Computed values

PBE run on ZnSiN2 [R-3m], (11-20) surface, 4.3 Å film (remark: doubtful: the cell's symmetry or starting geometry may have kept it from a lower structure) finished: surface energy σ = 2.28 J m-2
PBE run on Ge2Si2Ti3V [Pmmm], Al substitutional on Ge, substituted fraction x = 1/8 finished: substitution energy E_sub = 0.06 eV
HSE06 run on monoclinic HNaO, (010) surface, 10.1 Å thin film finished: E_vac − E_CBM = 1.32 eV
PBEsol run on ZrSi2-type HfSi2 finished: electronic DOS in a window of about ±0.4 eV centered on the Fermi energy = 0.276 states/eV per atom
PBE run on Au3Cu [Pm-3m], (111) surface, 4.6 Å thin film finished: work function φ = 5.39 eV
PBEsol run on MgZnO2 [P3m1], Fe substituting for Zn (site 2 of 3), 11.1% Fe (remark: doubtful: the moment doesn't fit the electron count, so bands are partly filled on this k-mesh) finished: theoretical widest DOS gap near the Fermi level EF = 0.813 eV, theoretical energy separation between the highest filled and lowest empty states = 0.000 eV [measured: Mg0.5Zn0.5O (alloy): band gap = 4.5 eV (film, metastable solid solution)]
PBEsol0 run on tetragonal OSZr [P4/nmm], (100) surface, 3.6 Å thin film finished: ionization energy = 7.48 eV
PBE run on CdMn3Te4 [P-3m1] (remark: not the ground state) finished: magnetization M = 1.61 μ_B/atom
PBEsol run on C2GeSi2Sn [P3m1], neutral C vacancy (next to 1 Si), supercell of 24 atoms finished: electronic DOS in a window of about ±0.4 eV centered on the Fermi energy = 0.243 states/eV per atom
PBE+D3(BJ) run on α-V2O5 [Pmmn], Sn substituting for V, 25% Sn (remark: doubtful: the moment doesn't fit the electron count, so bands are partly filled on this k-mesh) finished: cell spin magnetic moment = 0.855 Bohr magnetons, highest spin moment of any atom = 0.441 Bohr magnetons
HSE03 run on SnC [P63mc], Bi substituting for Sn (site 2 of 2), 1 in 16 (remark: doubtful) finished: cell spin magnetic moment = 0.000 Bohr magnetons, highest spin moment of any atom = 0.000 Bohr magnetons
LDA run on Ge2Pb3Si2Sn [Fmm2] finished: mean Pb–neighbor distance (4 nearest neighbors) = 2.859 angstrom
LDA run on NiPt [R-3m] finished: electronic DOS in a window of about ±0.2 eV centered on the Fermi energy = 1.585 states/eV per atom, average Fermi velocity = 3.249 10⁵ m/s, spin polarisation near the Fermi level = -53.48 %, highest spin moment of any atom = 0.693 Bohr magnetons [measured: Ni0.5Pt0.5 (alloy, Fm-3m): ordered moment = 0.28 μB (for Ni, magnetic diffuse neutron scattering)]
PBE run on MoS3TeW, sheet (remark: doubtful) finished: E_vac − E_CBM = 5.52 eV
rev-vdW-DF2 run on BN [Fmm2], sheet, 5-layer finished: E_vac − E_CBM = 2.26 eV [measured: BN (cubic, F-43m): electron affinity = -0.3 eV]
PBEsol run on HfTiSi4 [Amm2], (010) surface, 7.2 Å film finished: work function φ = 4.54 eV
WC+SOC run on In4Li5, (0001) film, ~9 Å thick ({111} of the parent cubic lattice) finished: electronic DOS in a window of about ±0.2 eV centered on the Fermi energy = 0.271 states/eV per atom
PET-OMAD-S (machine-learned potential) run on α-ClCs, (110) surface, 8.4 Å thin film finished: surface energy σ = 0.16 J m-2
revPBE+D3 run on Cd2HgSeTe2 [I-4m2], (100) surface, 9.2 Å thin film (remark: doubtful: it includes the strain energy of another functional's geometry) finished: surface energy σ = 0.29 J m-2
LDA run on CdZnO2 [P3m1], (11-20) surface, 5.1 Å film finished: ionization energy = 6.20 eV
r2SCAN run on ZnHgSTe [P3m1], (11-20) surface, 4.3 Å film finished: surface energy σ = 0.18 J m-2
PBE run on MoSi4Ti2W [Pmm2], Sb substitutional on Si (next to 2 Mo, 6 Si, 3 Ti and 1 W), 12.5% Sb-doped finished: electronic DOS in a window of about ±0.4 eV centered on the Fermi energy = 0.550 states/eV per atom
PBEsol0 run on GeSi [Imm2] finished: theoretical widest DOS gap near the Fermi level EF = 1.545 eV, theoretical energy separation between the highest filled and lowest empty states = 1.545 eV [measured: Si0.5Ge0.5 (alloy, amorphous): optical gap = 1.45 eV (film, hydrogenated a-Si,Ge:H, about 50 at.% Ge, glow discharge, Tauc plot)]
rev-vdW-DF2 run on Si3H [P-3m1], sheet, 2 layers finished: cleavage energy = 0.22 J m-2
r²SCAN+D3(BJ)-ATM+SOC run on Au2Cu2InSn3 [P3m1] (remark: doubtful: it includes the strain energy of another functional's geometry) finished: heat of formation = -0.13 eV atom⁻¹
r²SCAN+D3(BJ) run on MoSeTe [P-3m1], sheet, 2-layer finished: E_vac − E_CBM = 4.41 eV
PBEsol run on Al2NiRu, (110) film, ≈10-Å-thick layer finished: lattice parameter along the a axis = 4.201 angstrom, unit cell dimension b = 5.675 angstrom, average nearest-neighbour interatomic distance = 2.487 angstrom, thickness d from the bottommost to the topmost atom = 8.430 angstrom
PBE+D3(BJ) run on HfSnS2Se2 [P2/m] (remark: doubtful) finished: electronic DOS in a window of about ±0.2 eV centered on the Fermi energy = 0.140 states/eV per atom
r2SCAN run on L12 AuCu3 [Pm-3m] finished: electronic DOS in a window of about ±0.4 eV centered on the Fermi energy = 0.280 states/eV per atom
MACE-MPA-0 (machine-learned potential) run on AlNbRu2 [P4/mmm] finished: V/N = 14.9 Å³ per atom [measured: AlNbRu2 (Fm-3m): volume = 14.43 Å³/atom (diffraction)]
HSE06@PBE run on GaAlN2 [Cm] finished: theoretical band-gap energy = 4.27 eV
PBE run on Sn2Ge3SiN8 [Pm], neutral Sn vacancy (site 2 of 2), 28-atom cell (remark: doubtful) finished: cell spin magnetic moment = 4.001 Bohr magnetons